formula & symmetry & system & measured & method & result \\
\hline
GeTe2 & P21/c & temperature: 900, bands: hse06, carriers: holes, doping: 19 & - & perturbation theory (r²SCAN) & electronic contribution to the dielectric constant as entered in AMSET 12.6 \\
LaRhAl6 & P4/mmm & - & - & DFT (r2SCAN) & λ⟨ω²⟩ 184.9 meV²; Allen-Dynes logarithmic average frequency ωln (r2SCAN, any SOC correction included) 17.8 meV \\
SrCu3Sn4O12 & Im-3 & temperature: 300 & - & DFT-PBEsol & proportion of heat-carrying phonon scattering caused by 4-phonon interactions at 300 K (Peierls-Boltzmann equation, DFT-PBEsol) 6.8 %; PBEsol BTE phonon MFP at 50% thermal conductivity accumulation at 300 K 73.3 nm \\
CsBeF3 & Pnma & - & volume = 18.54 Å³/atom (diffraction) & r²SCAN+rVV10 & V/N 18 Å3/atom \\
orthorhombic InSn2S4 & No. 65 & - & - & r²SCAN+rVV10 & formation energy -0.6 eV/atom \\
AgIn3Sb2Se2 & P-4m2 & - & - & hybrid DFT (HSE06) & theoretical Eg (direct) 0.21 eV; theoretical band gap with SOC 0.00 eV \\
chalcopyrite copper aluminium diselenide & - & - & volume = 21.54 Å³/atom (diffraction) & B3LYP & V/N 23 Å3/atom \\
tetragonal SrCu2As2 & No. 139 & - & - & DFT (r2SCAN) & maximum zone-center phonon frequency without the nonanalytic correction 193 cm-1; lowest optic-mode frequency ω_opt,min -26 cm-1 \\
CrB-type niobium monoboride & - & - & - & DFT (r2SCAN) & formation energy -0.9 eV/atom \\
Li2SeO4 & P21/c & - & Li2SeO4 (R-3): formation enthalpy = -1127.7 kJ/mol (single crystal, 298.15 K, solution calorimetry) & r²SCAN+rVV10 & formation energy -1.4 eV/atom \\
orthorhombic nickel(II) orthosilicate & No. 62 & - & bulk modulus = 163 GPa (olivine, single crystal, 300 K, high-pressure single-crystal XRD) & DFT (r2SCAN) & B0 165 GPa \\
triclinic Sc7V9O24 & No. 1 & - & - & r²SCAN+U & lowest optical phonon frequency at Γ 159 cm-1 \\
Mg2SnGeP4 & I-4 & - & - & Boltzmann equation in r²SCAN & wave-like tunneling fraction of the lattice thermal conductivity at 300 K from the Boltzmann transport equation with r2SCAN 1.00 %; r2SCAN Boltzmann-transport lattice thermal conductivity anisotropy (highest/lowest direction) at 300 K 1.09; lowest principal lattice thermal conductivity at 300 K from the phonon Boltzmann equation with r2SCAN force constants 17.55 W m⁻¹ K⁻¹; average phonon broadening relative to mode frequency at 300 K from the BTE with the r2SCAN functional 0.70 %; r2SCAN BTE lattice thermal conductivity at 300 K, averaged over x, y and z 18.10 W m⁻¹ K⁻¹ \\
grattarolaite (Fe3O3(PO4)) & - & - & density = 4.06 g/cm³ (single crystal, 298 K, X-ray diffraction) & r²SCAN+U & density ρ 4.03 g/cc; formation energy with respect to competing phases 6 meV per atom \\
NdPa2O6 & P-3m1 & (01-12) surface & - & r²SCAN+rVV10 & specific surface energy 1.4 J m⁻² \\
TlScS2 & P63/mmc & - & - & r²SCAN+rVV10 & density ρ 5.71 g/cc; formation energy with respect to competing phases -30 meV per atom; energy of cohesion 4.79 eV/atom \\